formula & symmetry & case & experiment & method & remark & result \\
\hline
SnPtS$_2$Se$_2$ & - & 2D form & - & rev-vdW-DF2 & doubtful & electron affinity 4.64 eV \\
fcc nickel & - & - & C12 147.3 GPa (fcc), C44 124.2 GPa (fcc), ordered moment 0.6 μB (fcc, for Ni, 0 K, neutron diffraction), Poisson's ratio 0.31 (fcc, 298 K), longitudinal speed of sound 5.6 km/s (isotropic), transverse speed of sound 3 km/s (isotropic) & DFT-LDA & - & elastic constant C12 214.2 GPa; elastic constant C44 157.9 GPa; largest spin moment on one atom 0.618 μB; Poisson's ratio (Hill average) 0.310; longitudinal speed of sound in a polycrystal 6.486 km/s; transverse speed of sound in a polycrystal 3.401 km/s \\
KAuS & Cmcm & - & a = 6.304, b = 7.85, c = 6.52 Å (diffraction, on the paper's own axes) & DFT (PBEsol) & - & lattice constant a 6.266 Å; lattice constant b 7.850 Å; lattice constant c 6.561 Å; density 5.518 g/cm³; mean distance to the nearest neighbour 2.600 Å; shortest distance from K to its first shell of neighbours 3.193 Å \\
ordered InP$_{0.5}$As$_{0.5}$ & Ima2 & - & - & MACE-MPA-0 (machine-learned potential) & - & longitudinal speed of sound in a polycrystal 4.332 km/s; transverse speed of sound in a polycrystal 2.212 km/s; elastic Debye temperature 242.7 K \\
wurtzite beryllium sulfide & - & - & BeS (F-43m): formation enthalpy -233.9 kJ/mol (298 K) & DFT (PBEsol) & - & formation energy -1.09 eV per atom \\
L12 Pd$_3$Au & - & - & - & r2SCAN meta-GGA & - & volume 15.6 Å³ per atom \\
SrCaGa2H2F8 & I4/mmm & - & - & DFT (PBEsol) & - & lattice constant a 7.494 Å; lattice constant c 6.614 Å; density 3.765 g/cm³; mean distance to the nearest neighbour 1.926 Å; shortest distance from F to its first shell of neighbours 1.929 Å; longest distance from F to its first shell of neighbours 1.929 Å \\
HgCdS2 & P63mc & +1.5% shear strain between [0001] and [11-20] & - & DFT-LDA & doubtful: the gap is so narrow that the bands may be crossed or inverted & computed smallest direct gap 0.029 eV \\
GeC$_5$ & P3m1 & under biaxial strain of +1.2% in the (0001) plane & - & r2SCAN meta-GGA & - & volume 7.9 Å³ per atom \\
AlNbO$_4$ (aluminum niobate) & P-4m2 & - & - & DFT (PBE) & - & computed smallest direct gap 2.216 eV \\
Ca$_2$H$_2$ClBr & P4mm & - & - & HSE06 hybrid DFT & - & computed smallest direct gap 5.228 eV \\
IrCuAl$_3$ & P3m1 & - & - & SCAN & doubtful: it includes the strain energy of another functional's geometry & formation energy -0.75 eV per atom \\
Pb2ZrSnO6 & Amm2 & - & - & MACE-MPA-0 (machine-learned potential) & without LO-TO splitting & highest zone-center phonon 664 cm⁻¹ \\
WPtSi & Amm2 & - & - & DFT (PBE) & - & formation energy 0.02 eV per atom \\
NiGe$_2$ (nickel digermanide) & Cmce & - & - & vdW-DF-cx & - & density of states within about 0.4 eV of the Fermi level 0.374 states/eV per atom \\
ordered Cd$_{0.5}$Zn$_{0.5}$S$_{0.5}$Se$_{0.5}$ & Pmm2 & +1.2% [010] uniaxial strain & Cd0.5Zn0.5S0.5Se0.5 (wurtzite, P63mc): band gap 2.45 eV (film, 300 K, optical transmission) & HSE06@PBE & - & computed band gap 1.91 eV \\
CaCd$_2$Sb$_2$ & P-3m1 & - & volume 28.44 Å³/atom (diffraction) & DFT (PBEsol) & - & volume 27.7 Å³ per atom \\
ReVS2Se2 & P-6m2 & - & - & DFT-LDA & - & density of states within about 0.2 eV of the Fermi level 0.912 states/eV per atom; largest spin moment on one atom 0.000 μB \\
Pb$_4$HgSnS$_6$ & P-3m1 & - & - & DFT (PBE) & - & hole mass (harmonic mean over directions) 0.301 m_e \\
ordered PbZr$_{0.5}$Ti$_{0.5}$O$_3$ & Pmm2 & under biaxial strain of +0.8% in the (001) plane & - & SevenNet-l3i5+D3(BJ) (machine-learned potential) & - & volume 14.0 Å³ per atom \\
HfTaSn$_2$S$_8$ & - & 2D form & - & DFT (PBEsol) & - & work function 5.71 eV \\
perovskite cesium cadmium fluoride & - & under +3.6% shear between [001] and [110] & - & DFT (PBE) & - & computed band gap 3.21 eV \\
GeBeSeTe & P-6m2 & - & - & MACE-MPA-0 (machine-learned potential) & doubtful: it includes the strain energy of another functional's geometry & formation energy -0.17 eV per atom \\
GaAl$_2$PAs$_2$ & I-4m2 & under biaxial strain of +3% in the (001) plane & - & PBE0@PBE & - & computed smallest direct gap 2.201 eV \\
BiInSe$_3$ & - & 2D form, uniaxial ΔL/L$_0$ = +2.4% along the in-plane direction orthogonal to a shortest lattice vector & - & DFT (PBEsol) & - & ionization energy 5.69 eV \\
Li$_3$Ag & Fm-3m & - & a = 6.515 Å (X-ray powder diffraction) & DFT (PBEsol) & - & lattice constant a 6.368 Å; density 3.311 g/cm³; mean distance to the nearest neighbour 2.757 Å; shortest distance from Ag to its first shell of neighbours 2.757 Å; longest distance from Ag to its first shell of neighbours 2.757 Å \\
Ag$_4$PdCuSn$_2$ & Pm & under biaxial strain of -1.5% in the (001) plane & - & DFT (PBEsol) & - & longest distance from Sn to its first shell of neighbours 3.041 Å; strain normal to the (001) plane 2.207 % \\
W3MoTe8 & P-6m2 & - & - & HSE06@PBE & - & computed smallest direct gap 1.341 eV \\
W3Co3SnGeSi2 & Pm & - & - & DFT-LDA & - & density of states within about 0.2 eV of the Fermi level 0.643 states/eV per atom \\
InGaN2 & P-4m2 & +3% uniaxial strain along [001] & - & SevenNet-l3i5 (machine-learned potential) & without LO-TO splitting & highest zone-center phonon 594 cm⁻¹ \\
InGa$_2$P$_3$ & Imm2 & external pressure of 4 GPa & - & GFN1-xTB (tight binding) & - & volume 22.3 Å³ per atom \\
HfTiN & Cmmm & - & - & r2SCAN meta-GGA & - & lattice constant a 7.021 Å; lattice constant b 7.499 Å; lattice constant c 3.142 Å; density 9.651 g/cm³; mean distance to the nearest neighbour 2.132 Å; shortest distance from N to its first shell of neighbours 2.102 Å \\